Calculated properties

| Compound | Symmetry | System | Functional | V/N [A^3/atom] | expt. |
|---|---|---|---|---|---|
| MoCrB<sub>4</sub> | R3m, no. 160 | - | DFT (r2SCAN) | 8.4 | - |
| Mn<sub>2</sub>GeSe<sub>5</sub> | R-3m, no. 166 | - | r2SCAN+rVV10 | 21.3 | - |
| ZrC2N4 | Aea2 | - | r2SCAN+rVV10 | 9.4 | - |
| Bi<sub>8</sub>IrO<sub>15</sub> | P1, no. 1 | - | DFT (r2SCAN) | 16.1 | - |
| Sr<sub>8</sub>Ti<sub>8</sub>C<sub>9</sub> | P4/nmm, no. 129 | - | DFT (r2SCAN) | 25.1 | - |
| Ti<sub>6</sub>CrTe | Pm-3, no. 200 | - | DFT (r2SCAN) | 17.2 | - |
| MgMoO<sub>3</sub> | Cc, no. 9 | - | r2SCAN+U | 10.9 | - |
| BeAl<sub>2</sub>Ge<sub>2</sub>As<sub>4</sub> | P1, no. 1 | - | r2SCAN+rVV10 | 21.4 | - |
| Ba<sub>2</sub>NiRuTe<sub>6</sub> | P2<sub>1</sub>/c, no. 14 | - | DFT (r2SCAN) | 31.6 | - |
| Ba<sub>3</sub>Cd<sub>2</sub>Sc<sub>2</sub>As<sub>2</sub>O<sub>5</sub> | I4/mmm, no. 139 | - | DFT (r2SCAN) | 18.8 | - |
| MgMn2Rh2P4 | P21/m | - | DFT (r2SCAN) | 14.8 | - |
| YTa<sub>3</sub>N<sub>6</sub> | P2<sub>1</sub>/m, no. 11 | - | DFT (r2SCAN) | 13.1 | - |
| FeScGaAlN<sub>4</sub> | Pc, no. 7 | - | DFT (r2SCAN) | 11.8 | - |
| Ba<sub>2</sub>YGaTe<sub>5</sub> | Cmc2<sub>1</sub>, no. 36 | - | DFT (r2SCAN) | 36.3 | volume = 34.73 Å³/atom (153 K, diffraction) |
| Pb<sub>3</sub>S | P4/nmm, no. 129 | - | r2SCAN+rVV10 | 28.6 | - |
| ZrNb<sub>3</sub>Mn<sub>4</sub>Sb<sub>4</sub> | P-43m, no. 215 | - | DFT (PBEsol) | 18.2 | - |
| BiCrBPTe6 | Pca21 | - | r2SCAN+rVV10 | 26.0 | - |
| Sr3VSb3 | Cmce | - | DFT (r2SCAN) | 35.6 | - |
| Na<sub>2</sub>Mg<sub>3</sub>Pb<sub>2</sub> | Ibam, no. 72 | - | DFT (r2SCAN) | 26.2 | - |
| CrIr<sub>2</sub> | P4/mmm, no. 123 | no spin | DFT (r2SCAN) | 13.3 | - |
| FeNb<sub>5</sub>O<sub>14</sub> | C2/m, no. 12 | - | DFT (r2SCAN) | 13.6 | - |
| B2 PdCu | - | - | DFT (r2SCAN) | 13.2 | volume = 13.34 Å³/atom (diffraction) |
| Cu<sub>12</sub>ZrV<sub>4</sub>Se<sub>16</sub> | I-43m, no. 217 | - | DFT (r2SCAN) | 21.8 | - |
| InTi<sub>4</sub>N<sub>3</sub> | R-3m, no. 166 | - | DFT (r2SCAN) | 11.8 | - |
| ScZrN | P6<sub>3</sub>mc, no. 186 | - | DFT (r2SCAN) | 15.6 | - |
| LaYb2N3 | P-3m1 | - | DFT (r2SCAN) | 15.2 | - |
| HfFeAlH | C2/m, no. 12 | - | DFT (r2SCAN) | 12.2 | - |
| Na<sub>4</sub>Ba<sub>8</sub>IBr<sub>3</sub>O<sub>24</sub> | Pm-3m, no. 221 | - | DFT (r2SCAN) | 13.9 | - |
| Al2TiS4 | P31m | - | r2SCAN+rVV10 | 19.8 | - |
| In<sub>3</sub>MoO<sub>6</sub> | P1, no. 1 | - | r2SCAN+U | 13.1 | - |
| Li<sub>2</sub>MgFeO<sub>4</sub> | Pmn2<sub>1</sub>, no. 31 | - | r2SCAN+U | 10.8 | - |
| Ru2AgP3 | Pm | - | r2SCAN+rVV10 | 14.7 | - |